Q: What does r2SCAN+rVV10 give for La2Ir [P-3m1]?
A: The volume is 34.5 Å³/atom.

Q: What does r²SCAN give for trigonal RhSn₄ [P3₁21]?
A: The volume is 23.3 Å³/atom.

Q: What does r2SCAN+rVV10 give for C20H10BF2N3S4 [P-1]?
A: The volume is 11.6 Å³/atom.

Task: estimate the r²SCAN result for a randomly substituted solid solution of Rh₀.₃₆₇Al₀.₆₃₃P [F4̄3m].
Answer: volume 19.4 Å³/atom

Task: estimate the r2SCAN+rVV10 result for CdZnTe2 [I-42d].
Answer: volume 31.2 Å³/atom

Q: What does r²SCAN give for a randomly substituted solid solution of Ir₀.₀₃₃B₀.₉₆₇As [F4̄3m]?
A: The volume is 13.9 Å³/atom.

Q: What does r2SCAN+U give for a random alloy of Sr3Fe3Nb0.4Sb0.6Si2O14 [P321]?
A: The volume is 13.4 Å³/atom.

Task: estimate the r²SCAN result for a random alloy of Al1.5As0.5O3 [R-3c] (remark: The cell didn't keep the structure that is given, since its atoms moved up to 2.2 Å from their sites, so its values are those of a distorted form).
Answer: volume 10.6 Å³/atom

Q: What does r2SCAN+U give for a random alloy of GdTi0.625Al0.375O3 [Pnma]?
A: The volume is 11.3 Å³/atom.

Task: estimate the r2SCAN+U result for monoclinic Ag₃CrF₇ [Cm].
Answer: volume 13.5 Å³/atom

Task: estimate the r²SCAN result for wurtzite-stannite Cu₂HgSiS₄.
Answer: volume 19.2 Å³/atom

Task: estimate the r²SCAN result for a random alloy of PdSi0.25Sn0.75 [Pnma].
Answer: volume 18.4 Å³/atom

Q: What does r²SCAN give for a random alloy of SrTi0.75Ru0.25O3 [Pm-3m]?
A: The volume is 12.0 Å³/atom.

Q: What does r²SCAN give for a randomly substituted solid solution of In₁.₃Lu₀.₇Si₂O₇ [C2/m]?
A: The volume is 12.2 Å³/atom.

Task: estimate the r²SCAN result for ScZr5N4 [C2/m].
Answer: volume 14.5 Å³/atom

Q: What does r²SCAN give for monoclinic Zr₅N₂ [C2/c]?
A: The volume is 17.3 Å³/atom.

Q: What does r²SCAN give for trigonal NiCoAsO₆ [P3̄1c]?
A: The volume is 9.2 Å³/atom.

Q: What does r2SCAN+rVV10 give for CuHg2GaTe4 [I-4]?
A: The volume is 30.5 Å³/atom.

Q: What does r2SCAN+rVV10 give for rhombohedral Ga₂ZrI₆ [R3̄]?
A: The volume is 37.6 Å³/atom.

Task: estimate the r2SCAN+rVV10 result for PuSnOSe2 [P4/nmm].
Answer: volume 21.9 Å³/atom

Experimentally, Sc2(SeO3)(SeO4)(TeO3) (P21/c) has a volume of 14.64 Å³/atom (298 K, diffraction).
Q: What does r²SCAN give for monoclinic Sc₂(SeO₃)(SeO₄)(TeO₃) [P2₁/c]?
A: The volume is 14.8 Å³/atom.

Task: estimate the r²SCAN result for a randomly substituted solid solution of Y₀.₅Gd₁.₅Ti₂O₇ [Fd3̄m].
Answer: volume 11.9 Å³/atom

Q: What does r2SCAN+rVV10 give for monoclinic MnNbSe₄ [P2/m]?
A: The volume is 22.4 Å³/atom.

Task: estimate the r²SCAN result for In6TeO12 [R-3].
Answer: volume 12.3 Å³/atom